First-principles data

We ran PBEsol on K2CdHgF6 (P4/mmm, no. 123) (4.5 GPa) and found that its lattice parameter a is 4.365 angstrom, its cell length c is 8.758 angstrom, its ρ is 5.026 g/cm^3, its average distance from each atom to its closest neighbor is 2.343 angstrom and its mean F-site bond distance (CN = 2) is 2.185 angstrom. Experiment gives unstrained Zr5Ge3 (Mn5Si3 type, P63/mcm) a = 7.99 Å (at 31.2% Ge) and a density of 7.29 g/cm³ (x-ray density). We ran PBEsol on Zr5Ge3 (P63/mcm, no. 193) (uniaxial [0001] strain of +1%) and found that its lattice parameter a is 8.004 angstrom, its cell length c is 5.607 angstrom, its ρ is 7.195 g/cm^3, its average distance from each atom to its closest neighbor is 2.753 angstrom, its smallest first-neighbour distance of germanium is 2.736 angstrom and its maximum distance from Ge to its first-shell neighbors is 3.322 angstrom. When BaPbO3 (Imma) is measured, a = 6.02, b = 6.063, c = 8.501 Å (orthorhombic distorted perovskite, ceramic, 300 K, Ibmm setting, X-ray powder diffraction, on the paper's own axes). When BaPbO3 (perovskite type) is measured, the density is 8.352 g/cm³ (X-ray cell volume). When BaPbO3 (Imma) (started as Imma) is calculated with PBEsol, the lattice parameter a is 6.020 angstrom, the unit cell dimension b is 8.512 angstrom, the cell length c is 6.109 angstrom, the ρ is 8.330 g/cm^3, the average distance from each atom to its closest neighbor is 2.270 angstrom and the shortest Pb–X distance (X any atom) is 2.169 angstrom. When HfZr2N3 (P21/m) (+0.5% uniaxial strain along [100]) is calculated with PBE, the lattice parameter a is 5.640 angstrom, the unit cell dimension b is 3.229 angstrom, the cell length c is 7.914 angstrom, the ρ is 9.285 g/cm^3, the average distance from each atom to its closest neighbor is 2.264 angstrom and the smallest first-neighbour distance of zirconium is 2.290 angstrom.